{"compound": "PdNi3", "system": "(110) film, about 8 Å thick ({111} on the underlying cubic axes)", "method": "PBEsol", "lattice constant a [Å]": 4.336, "lattice constant b [Å]": 5.139, "mean distance to the nearest neighbour [Å]": 2.440, "height between the outermost atoms [Å]": 6.417}
{"compound": "monoclinic In2SeS", "space_group": "Cm", "system": "2D sheet, 2 layers", "method": "optB88-vdW", "remark": "doubtful", "ionization energy [eV]": 5.98}
{"compound": "tetragonal LaYSc2O6", "space_group": "I-42m", "method": "SevenNet-l3i5 (machine-learned potential)", "highest zone-centre vibration of the computed cell [cm⁻¹]": 735.4}
{"compound": "orthorhombic MgZn2Se3 (010) surface", "space_group": "Imm2", "system": "6.1 Å film", "method": "HSE06@PBE", "calculated smallest direct gap [eV]": 3.173}
{"compound": "MgCdGe2P4", "space_group": "I-4", "method": "HSE06@PBE", "calculated band gap [eV]": 2.13}
{"compound": "VSn2S6", "space_group": "C2/m", "system": "sheet, 2 layers", "method": "PBE+D3(BJ)", "largest spin moment on one atom [μB]": 1.006}
{"compound": "rhombohedral ScAl5N6", "space_group": "R3", "system": "neutral Vac_N defect (site 2 of 4), 24-atom cell, from the pure elements", "method": "PBE", "remark": "doubtful: it includes the strain energy of another functional's geometry", "defect formation energy [eV]": 4.65}
{"compound": "rhombohedral Si2CGe (11-20) surface", "space_group": "R3m", "system": "3.4 Å film", "method": "LDA", "calculated smallest direct gap [eV]": 0.902}
{"compound": "Cs2PdC2", "space_group": "P-3m1", "system": "Ga substituting for C, 1 in 12", "method": "LDA", "net spin moment of the cell [μB]": 1, "largest spin moment on one atom [μB]": 0.221}
{"compound": "GaBP2", "space_group": "R3m", "method": "PET-OMAD-S (machine-learned potential)", "bulk modulus [GPa]": 109}
{"compound": "cubic RbNa3F4", "space_group": "Pm-3m", "method": "PBEsol", "volume [Å³/atom]": 15.9}
{"compound": "monoclinic Ti2Cl3IBr2", "space_group": "Pm", "method": "PBE+D3(BJ)", "energy of formation [eV/atom]": -1.53}
{"compound": "NaScNCl", "space_group": "R3m", "method": "HSEsol", "calculated widest gap near the Fermi level [eV]": 4.703, "calculated gap between filled and empty levels [eV]": 4.703}
{"compound": "tetragonal SrMgSe2", "space_group": "P4/mmm", "method": "GLLB-SC", "hole mass (harmonic mean over directions) [m_e]": 0.445}
{"compound": "trigonal Sn3GeS4Se4", "space_group": "P3m1", "system": "2D sheet, 1 layer", "method": "LDA", "remark": "doubtful", "electron affinity [eV]": 5.94}
{"compound": "cubic TlBi (110) surface", "space_group": "F-43m", "system": "4.8 Å film", "method": "r2SCAN+SOC", "ionization energy [eV]": 4.14}
{"compound": "β-NiAl (110) surface", "system": "4.0 Å film", "method": "PBEsol", "density of states within about 0.2 eV of the Fermi level [states/eV per atom]": 0.712}
{"compound": "tetragonal AgI", "system": "2D sheet, 1 layer", "method": "r2SCAN+rVV10", "electron affinity [eV]": 3.51}
{"compound": "rhombohedral SnBiSbTe4", "space_group": "R3m", "method": "SCAN", "calculated smallest direct gap [eV]": 0.242}
{"compound": "rhombohedral RbAuC2N2", "space_group": "R-3", "lab value": "RbAuC2N2 (C2/c): volume 22.07 Å³/atom (diffraction)", "method": "PET-OMat-S (machine-learned potential)", "volume [Å³/atom]": 27.6}
{"compound": "rhombohedral Zn2STe (11-20) surface", "space_group": "R3m", "system": "4.0 Å film", "lab value": "bulk ZnS0.5Te0.5 (alloy): band gap 2.36 eV", "method": "revTPSS", "calculated band gap [eV]": 2.89}
{"compound": "hexagonal HfN", "space_group": "P63mc", "lab value": "HfN (Fm-3m): volume 11.53 Å³/atom (diffraction)", "method": "rev-vdW-DF2", "volume [Å³/atom]": 14.6}
{"compound": "phenacite-type Ge3N4", "system": "Al_Ge defect, 8.33% Al", "method": "PBE+D3(BJ)", "remark": "doubtful: the moment doesn't fit the electron count, so bands are partly filled on this k-mesh", "net spin moment of the cell [μB]": 0.548, "largest spin moment on one atom [μB]": 0.163}
{"compound": "rhombohedral AlF3", "space_group": "R-3m", "lab value": "AlF3 (trigonal, R-3c): density 3.1 g/cm³", "method": "PBEsol", "lattice constant a [Å]": 5.104, "lattice constant c [Å]": 6.248, "density [g/cm³]": 2.968, "mean distance to the nearest neighbour [Å]": 1.804, "mean distance from Al to its 6 nearest neighbours [Å]": 1.804}
{"compound": "MgCd2ZnTeS3", "space_group": "P1", "method": "PBEsol", "volume [Å³/atom]": 24.8}
{"compound": "D022 VAl3", "space_group": "I4/mmm", "system": "Ge substituting for Al (site 2 of 2), 1 in 27", "method": "PBE", "lattice constant a [Å]": 3.775, "lattice constant c [Å]": 8.303, "mean distance from the doped site to its 12 nearest neighbours [Å]": 2.769, "change in volume per atom [%]": -0.087}
{"compound": "orthorhombic CdHgZnTe3", "space_group": "Imm2", "method": "PBEsol", "energy of formation [eV/atom]": -0.29}
{"compound": "trigonal CSi2 (10-10) surface", "space_group": "P-3m1", "system": "8.3 Å film", "method": "PBEsol", "work function [eV]": 4.87}
{"compound": "rhombohedral Ge7Si", "space_group": "R3", "system": "As_Si defect, 1 in 4", "method": "PBEsol+D3(BJ)", "density of states within about 0.4 eV of the Fermi level [states/eV per atom]": 0.233}
{"compound": "tetragonal Li3Ti8O16", "space_group": "P-4m2", "method": "GFN1-xTB (tight binding)", "density of states within about 0.4 eV of the Fermi level [states/eV per atom]": 0.438}
{"compound": "orthorhombic HfO2", "space_group": "Pca21", "system": "neutral Vac_Hf defect, 24-atom cell, Hf-rich", "method": "optB88-vdW", "remark": "doubtful: it includes the strain energy of another functional's geometry", "defect formation energy [eV]": 16.49}
{"compound": "AlN", "space_group": "Fm-3m", "system": "(001) surface, 4.0 Å film", "method": "LDA", "remark": "doubtful: it includes the strain energy of another functional's geometry", "surface energy [J/m2]": 1.73}